Computed values

We ran PBEsol on lanarkite (Pb2SO5) and found that its atomic volume is 16 A^3/atom. In experiments on it, the volume is 15.39 Å³/atom (diffraction).
When Ru2CuAl6 in C2/m (+3% shear strain between [010] and [100]) is calculated with WC+SOC, the calculated band-gap energy is 0.0 eV.
We ran PBEsol on orthorhombic AuCu3Sn4 in Pmma, orthorhombic (+2% (001) biaxial strain) and found that its atomic volume is 20 A^3/atom.
We ran CHGNet 0.3.0 (machine-learned potential) on tetragonal CdZn2S2Se in I-4m2, tetragonal and found that its atomic volume is 23 A^3/atom.
We ran HSE06 on rock-salt LiCl in Fm-3m (+2% biaxial strain in the (111) plane) and found that its calculated band-gap energy is 7.5 eV. Measurements on unstrained LiCl (rock salt, Fm-3m) find a band gap of 9.4 eV (mostly low-temperature values).
When rhombohedral Nb3MoO6 in R3, rhombohedral is calculated with SCAN, the density of electronic states g(E) within roughly 0.2 eV on either side of the Fermi level is 0.641 states/eV per atom.
We ran PBEsol on wolframite-type NiWO4 (+1.5% strain applied along the [001] axis) and found that its largest local spin magnetic moment μ_spin is 1.540 μB, its strain energy is 1.626 meV atom⁻¹ and its σ_uniaxial (tensile > 0) is 3.564 GPa. In experiments on unstrained NiWO4 (P2/c), the ordered moment is 2.25 μB (single crystal, for Ni, single-crystal neutron diffraction).
We ran PW91 on monoclinic NaMgHCl2 in P2/m, monoclinic (remark: doubtful: it includes the strain energy of another functional's geometry) and found that its enthalpy of formation is -1.3 eV/atom.
When a sheet of BSb (-1% in-plane biaxial strain) is calculated with HSE06@PBE, the calculated minimum direct energy gap is 0.504 eV.
When cubic SnSi2 in Fm-3m, cubic is calculated with PBE, the D_calc is 4.106 g cm⁻³, the avg. NN distance r_NN is 2.843 Å, the cell length a is 6.565 Å and the minimum nearest-neighbour distance for Sn is 2.843 Å.
When triclinic Na4CrFe3O8 in P-1, triclinic is calculated with r²SCAN, the magnetic moment is 0.1 μB per atom.
We ran PBE on trigonal TiMoN2 in P-3m1, trigonal and found that its atomic volume is 10 A^3/atom.